| crystal | symmetry | case | theory | remark | result | measured |
|---|---|---|---|---|---|---|
| CdBeTe2 | Pna21 | - | r2SCAN+rVV10 and r2SCAN | signs depend on the cell's orientation | e15 component of the piezoelectric stress tensor 0.06 C/m²; e24 component of the piezoelectric stress tensor 0.04 C/m²; e31 component of the piezoelectric stress tensor 0.05 C/m²; e32 component of the piezoelectric stress tensor 0.05 C/m²; e33 component of the piezoelectric stress tensor 0.00 C/m² | - |
| Cr2VSe4 | C2/m | 600 K | DFT (r2SCAN) | - | κ_lat (a axis) 3.4 W/m-K; κ_lat (b axis) 5.1 W/m-K; phonon thermal conductivity parallel to c 4.0 W/m-K | - |
| GaS | R3m | - | r2SCAN and r2SCAN+rVV10 | - | refractive index for light polarized perpendicular to the c axis 2.531; refractive index nc (E ∥ c) 2.214 | GaS (P63/mmc): refractive index = 2.715 (at 633 nm); GaS (beta, hexagonal layered, P63/mmc): refractive index = 2.65 (single crystal, at 1000 nm, in the basal plane, 300 K, optical transmission and reflection) |
| SbOF3 | P212121 | 600 K | DFT (r2SCAN) | - | 100 × F_cubic/F_harmonic at classical thermal displacements 23; 100 × τ_4ph⁻¹/τ_total⁻¹ for heat-carrying modes 28; off-diagonal contribution to lattice thermal conductivity in percent 40 | - |
| RbFeCl3·2H2O | Pcca | - | r2SCAN+U | - | ω_max 3551 cm^-1; highest zone-centre LO frequency 3551 cm^-1 | - |
| Hg2GeSiP4 | I-4 | 600 K | DFT (r2SCAN) | - | upper cut-off frequency enclosing 50% of the integrated spectral thermal conductivity κ(ω) 28 cm^-1; upper cut-off frequency enclosing 90% of the integrated spectral thermal conductivity κ(ω) 136 cm^-1 | - |
| monoclinic Gd2O3 | C2/m | - | DFT (r2SCAN) | - | average on-site harmonic force constant for gadolinium 231 N/m; average on-site harmonic force constant for oxygen 148 N/m | - |
| NiIr2 | Immm | - | DFT (r2SCAN) | - | resistivity at 300 K with current parallel to a 9.6 micro-ohm cm; b-axis resistivity at 300 K 10 micro-ohm cm; resistivity ρc at T = 300 K 13 micro-ohm cm | - |